Computed values

## Ni5B2 (space group Cmmm), no spin
r2SCAN results
cell volume per atom: 9.0 Å3/atom

## orthorhombic PbMgSe2 (space group Pmmn)
vdW-DF2 results
cell volume per atom: 32.9 Å3/atom

## monoclinic ScGe2 (space group C2/m)
PBEsol results
cell volume per atom: 19.4 Å3/atom

## monoclinic SnGeSe2 (space group C2/m), uniaxial strain ε = -1% along [0001]
PET-MAD-S 1.6 (machine-learned potential) results
cell volume per atom: 24.8 Å3/atom

## Ge4SSeTe2 (space group R3m), R3m order with 30% unlike pairs
r2SCAN results
cell volume per atom: 25.0 Å3/atom

## orthorhombic Pt8GaGe2 (space group Immm)
r2SCAN results
cell volume per atom: 15.5 Å3/atom

## orthorhombic La2Cu2O5 (space group Pbam)
PBEsol results
cell volume per atom: 12.0 Å3/atom
expt.: volume 12.52 Å³/atom (296 K, diffraction)

## SrCaIrGaO6 (space group Cm), +2% uniaxial strain along [001]
PBEsol results
cell volume per atom: 11.7 Å3/atom